DFT results

[DFT (r2SCAN)] half-Heusler HfIrSb in F-43m: E_f = -1.04 eV/atom
[DFT (PBEsol)] AlGe3Si6 in Imm2, orthorhombic: PBEsol temperature derivative of pressure at constant volume and 300 K = 0.58 MPa/K
[hybrid DFT (HSE06)] HgCa2P2 in Pmmn, orthorhombic: atomic volume = 23.7 Å^3/atom
[DFT (r2SCAN)] TaSc3N4 in Pm-3m, cubic: atomic volume = 11.0 Å^3/atom
[r2SCAN+D4] LiI3 in P42/m, tetragonal: E_f = -0.65 eV/atom
[r2SCAN+rVV10] orthorhombic copper monotelluride, ISPIN = 1: E_f = -0.07 eV/atom; vs observed: CuTe (Pmmn): formation enthalpy -23.5 kJ/mol (give or take 0.016, at 298 K, from the electromotive force of cells)
[DFT (r2SCAN)] YRuH3 in Pm-3m: E_f = -0.50 eV/atom
[DFT (r2SCAN)] Al2K2Sb2O7 in P-3m1, trigonal: theoretical density = 3.64 g/cc, energy relative to competing phases = -44 meV per atom, cohesive energy per atom = 4.94 eV/atom
[r2SCAN+rVV10] CaTeCl6 in R-3, rhombohedral: pressure coefficient of the mean refractive index = 32.23 10⁻³ per GPa, largest stress-optical coefficient = 12.6 per TPa, highest AO figure of merit for longitudinal acoustic waves = 29.18 10⁻¹⁵ s³/kg, largest Brillouin scattering figure of merit n⁷p²/ρv = 722.5 10⁻⁹ m² s/kg
[hybrid DFT (HSE06)] InCdLiO3 in C2/m, monoclinic: calculated smallest valence-to-conduction band separation at the same k-point = 2.69 eV
[DFT (r2SCAN)] AgBiSCl2 in Cmcm: m_h* along the heaviest direction = 3.418 m₀, separation ΔE between the top valence band and the next lower band at the hole band edge = 0.46 eV, maximum electron or hole effective mass over all directions = 4.30 m₀, max(m*_DOS,e, m*_DOS,h) = 1.60 m₀
[r2SCAN+rVV10] CsSiPTe in P-1: atomic volume = 34.5 Å^3/atom
[r2SCAN+rVV10] LiCrSnSe4 in P2/m: conduction-band density of states effective mass = 1.30 m₀, electron effective mass in the lightest direction = 0.34 m₀, largest principal value of the conduction-band effective mass tensor = 11.19 m₀, vertical energy gap from the conduction band edge to the next band up = 1.31 eV, valence-band DOS effective mass = 1.89 m₀, hole effective mass in the lightest direction = 0.47 m₀
[DFT (r2SCAN)] GaY3N in Pm-3m, cubic: E_f = -1.12 eV/atom
[DFT (r2SCAN)] AlKRb2F6 in Fm-3m, cubic: maximum phonon frequency ω_max at the Gamma point (no NAC) = 579 cm-1, position of the strongest IR band = 579 cm-1, relative contribution of the strongest band to the total infrared intensity = 67 %, integrated molar absorption coefficient of the strongest IR line = 1427 km/mol per formula unit, volume-normalised total infrared band strength = 13.21 km/mol per Å³
[DFT (PBEsol)] LiMoO3 in Imm2, wavelength: 633, thickness: 10: minimum plasma energy over polarizations = 4.78 eV, ratio of the second-largest to the largest principal plasma energy = 1, hyperbolic bandwidth = 0.00 eV
[DFT (r2SCAN)] LiPd4InSi in P4/mmm: K_0 = 137 GPa
[DFT (r2SCAN)] ordered MgSe0.5S0.5 in P-4m2, tetragonal: atomic volume = 24.4 Å^3/atom
[DFT (r2SCAN)] Mg2BaAs2 in I4/mmm, tetragonal: theoretical density = 4.31 g/cc, energy relative to competing phases = 35 meV per atom, cohesive energy per atom = 3.36 eV/atom
[DFT (r2SCAN)] α-strontium pyrovanadate in P-1, triclinic: E_f = -3.03 eV/atom
[r2SCAN+rVV10] CrScC2 in P63/mmc, hexagonal: maximum local magnetic moment = 1.17 μ_B, magnetisation μ_0M = 0.00 T, absolute DOS spin polarization at E_F = 0.0 %, E(lowest non-FM order) − E(FM) = -65 meV per magnetic atom
[DFT (r2SCAN)] AlIrMgLi in F-43m, cubic: atomic volume = 14.4 Å^3/atom
[r2SCAN+rVV10, averaged at 300 K] CuPt-ordered InGaP2 in R3m: ⟨m_h*⟩ = 0.40 m₀
[HSE06, of the electrons alone, at long wavelengths] PbClF in P-62m: birefringence = 0.076, refractive index = 2.078; vs observed: PbClF (matlockite, P4/nmm): refractive index 2.1 (at 589 nm)